DFT results

| compound | symmetry | case | functional | atomic volume [Å^3/atom] | experiment |
|---|---|---|---|---|---|
| hexagonal Fe3Sn | - | +0.5% uniaxial strain along [1-100] | PET-OMat-S (machine-learned potential) | 14 | unstrained Fe3Sn (P63/mmc): volume = 13.98 Å³/atom (diffraction) |
| CsKAg2ZrS4 | P2 | -1.2% biaxial strain in the (010) plane | PET-OMat-S (machine-learned potential) | 29 | - |
| La2MnO4 | I4/mmm | at 16 GPa | r²SCAN | 13 | - |
| LiCuSc2Se4 | I-42m | - | optB88-vdW | 25 | - |
| NaGeSb | P63mc | - | r2SCAN+SOC | 28 | - |
| Ba2Ag5SbSe5S | Cm | - | PBEsol | 24 | - |
| B3PAsSb | P3m1 | - | PBEsol | 14 | - |
| AuSi2P3 | Imm2 | - | PET-OMat-S+D3(BJ) (machine-learned potential) | 19 | - |
| RhIn2 | Fm-3m | - | WC | 21 | - |
| Mg3Cd5S5Te3 | P3m1 | - | PET-OMat-S (machine-learned potential) | 29 | - |
| Sc3GeSe2 | Immm | +3% uniaxial strain along [100] | HSE06 | 21 | - |
| K2CsSbO4 | I-4 | - | LDA | 21 | - |
| Ga2Al4N5P | P3m1 | +2.25% biaxial strain in the (11-20) plane | HSEsol+SOC | 12 | - |
| TaNb2Mo3 | P4/mmm | - | r2SCAN+SOC | 17 | - |
| Pb5SSe2Te2 | I4mm | - | CAM-B3LYP+SOC | 33 | - |
| Mg2AgZn2Hg | C2/m | +1.5% biaxial strain in the (001) plane | BEEF-vdW | 20 | - |